First-principles data

Calculations on ordered In0.5Al0.25Ga0.25P0.75As0.25 (#8) (biaxially strained by +0.5% in the (010) plane) with HSE06 hybrid DFT yield a theoretical smallest direct gap of 1.693 eV.
Calculations on spinel Si3N4 (uniaxial strain ∥ [001]: +2.4%, transverse dimensions constant) with M06 yield a theoretical smallest direct gap of 5.512 eV. In experiments on unstrained Si3N4 (c (cubic), Fd-3m), the band gap is 4.8 eV.
Calculations on K2PtSe2 (#71) (at the lattice parameters of K2PtS2) with AM05 yield a theoretical smallest direct gap of 1.631 eV.
With HSE06 hybrid DFT, we obtain for ordered Mg0.5Zn0.5Se (#156) (uniaxial strain ∥ [0001]: -3%, transverse dimensions constant) a theoretical smallest direct gap of 2.778 eV.
Calculations on RbBaSrO6Br (#160) with DD-r2SCANH yield a theoretical smallest direct gap of 4.485 eV.
With DFT (PBEsol), we obtain for NaBeAs (P63/mmc) a theoretical smallest direct gap of 1.387 eV.
With DD-r2SCANH, we obtain for ordered MgGa1.5Al0.5O4 (#160) (biaxially strained by -2.25% in the (0001) plane) a theoretical smallest direct gap of 6.838 eV.
Calculations on Ag2CdHfSe2Te2 (#42) with DD-PBE0 yield a theoretical smallest direct gap of 1.685 eV.
Calculations on YSi2NbO8 (#119) (at the lattice parameters of LaSi2NbO8) with HSE06 hybrid DFT yield a theoretical smallest direct gap of 3.919 eV.
Calculations on ordered Cd0.8Zn0.2Se0.2Te0.8 (#119) with HISS yield a theoretical smallest direct gap of 1.847 eV.
With PBEsol+U, we obtain for Zn3MoN4 (#31) (biaxially strained by -2% in the (001) plane) a theoretical smallest direct gap of 2.652 eV.
Calculations on monoclinic Ag2CO3 (at p = 5 GPa) with CAM-B3LYP yield a theoretical smallest direct gap of 6.079 eV.
With HSE06 hybrid DFT, we obtain for ordered Hg0.25Zn0.75S0.5Se0.5 (#25) a theoretical smallest direct gap of 1.724 eV.
Calculations on Bi2OS2 (Cmc21) with PBEsol+D3(BJ) yield a theoretical smallest direct gap of 1.447 eV. In the lab, Bi2OS2 (tetragonal layered, CeOBiS2 type, P4/nmm) shows a band gap of 0.99 eV (powder, diffuse reflectance).
Calculations on MgS (R3m) with HSE06 hybrid DFT yield a theoretical smallest direct gap of 4.532 eV.
Calculations on ordered TiPtGe0.25Si0.75 (#121) with r2SCAN50 yield a theoretical smallest direct gap of 3.701 eV.
With HSE06 hybrid DFT, we obtain for ZrSnO4 (#65) a theoretical smallest direct gap of 3.884 eV.
With HSE06 hybrid DFT, we obtain for Sc3BiSeTe5 (#8) (biaxially strained by -2% in the (100) plane) a theoretical smallest direct gap of 1.254 eV.
With LAK, we obtain for CdHfO3 (#63) (at the lattice parameters of CaHfO3) a theoretical smallest direct gap of 3.307 eV.
With DFT-LDA, we obtain for Au3VSe4 (P-43m) (+1.5% biaxial strain in the (110) plane) (remark: doubtful: the gap is so narrow that the bands may be crossed or inverted) a theoretical smallest direct gap of 0.447 eV.
Calculations on BeZnSeTe (#25) (under uniaxial strain of +3.6% in the [001] direction) with SCAN yield a theoretical smallest direct gap of 1.827 eV.
With DFT-LDA, we obtain for Mg6GeO8 (Fm-3m) (-4.5% biaxial strain in the (001) plane, other dimensions held) a theoretical smallest direct gap of 4.793 eV.
With HSE06 hybrid DFT, we obtain for ordered MgSe0.5Te0.5 (#122) a theoretical smallest direct gap of 3.205 eV.
With DFT-LDA, we obtain for KInO2 (#194) (biaxially strained by +1% in the (11-20) plane) a theoretical smallest direct gap of 2.348 eV.
With HSE06 hybrid DFT, we obtain for LiInSe2 (#166) a theoretical smallest direct gap of 1.929 eV. Experimentally, LiInSe2 (Pna21) has a band gap of 2.85 eV.
With sX-LDA, we obtain for Ba2SrAl2As4 (#12) a theoretical smallest direct gap of 0.582 eV.
Calculations on TlCdRhCl6 (#149) (biaxially strained by -1% in the (10-10) plane) with GW (G0W0 from PBEsol) yield a theoretical smallest direct gap of 3.326 eV.
Calculations on ordered Cu2ZnSiSe2.5S1.5 (#1) (+6.75% [001]/[100] shear strain) with evGW0@PBEsol yield a theoretical smallest direct gap of 1.760 eV.
Calculations on CrSi2 (Fddd) (+3% biaxial strain in the (001) plane) with revM06 yield a theoretical smallest direct gap of 2.557 eV, a strain energy of 18.83 meV per atom and an average of the two in-plane principal stresses (tension taken as positive) of 8.395 GPa. When unstrained CrSi2 (P6222) is measured, the smallest direct gap is 0.67 eV (optical absorption).
With HSE06 hybrid DFT, we obtain for ordered ZnSn0.75Ge0.25N2 (#1) (at p = 10 GPa) a theoretical smallest direct gap of 1.992 eV.
With AM05, we obtain for ordered In0.6Ga0.4As (#160) (biaxially strained by +3% in the (0001) plane) (remark: doubtful: the gap is so narrow that the bands may be crossed or inverted) a theoretical smallest direct gap of 0.147 eV.
Calculations on LiCuP2 (#12) with r2SCAN-L yield a theoretical smallest direct gap of 1.405 eV.